First-principles data

| compound | symmetry | system | method | remark | result | lab value |
|---|---|---|---|---|---|---|
| Sc4IrAl3 | Pmmm | neutral Al vacancy (next to 6 Al and 8 Sc), 32-atom cell | r2SCAN meta-GGA | - | D(E) averaged from about 0.4 eV below to about 0.4 eV above E$_{F}$ 0.445 states/eV per atom | - |
| ordered Ge$_{0.3125}$Si$_{0.6875}$ | P3m1 | neutral Si vacancy (VSi) (site 7 of 11), supercell of 64 atoms | r2SCAN meta-GGA | doubtful: the cell, or its vacuum, may be too small for this result | average outward displacement of the defect's nearest neighbors 0.402 Å; max. displacement of host atoms 0.679 Å | - |
| BiInCs$_{2}$I$_{6}$ | Fm$\bar{3}$m | - | evGW@r²SCAN | - | calculated electronic band gap 1.3 eV | - |
| Zn$_{2}$CuMgSe$_{4}$ | I$\bar{4}$2m | (100) slab, 14.0 Å thick film | DFT-LDA | - | D(E) averaged from about 0.2 eV below to about 0.2 eV above E$_{F}$ 0.348 states/eV per atom | - |
| Al$_{6}$CuRu$_{3}$ | Amm2 | (010) slab, 4.3 Å thick film | DFT (PBEsol) | - | vacuum work function 4.7 eV | - |
| In$_{2}$Rh | Fm$\bar{3}$m | (111) slab, 3.6 Å thick film | PET-OMAD-S (machine-learned potential) | - | surface formation energy 0.9 J/m² | - |
| Pt2PdB | Cmcm | - | DFT-LDA | - | D(E) averaged from about 0.2 eV below to about 0.2 eV above E$_{F}$ 0.473 states/eV per atom | - |
| half-Heusler PbAuHo | - | - | DFT (PBEsol) | - | cell volume per atom 26 Å^3/atom | volume 25.27 Å³/atom (diffraction) |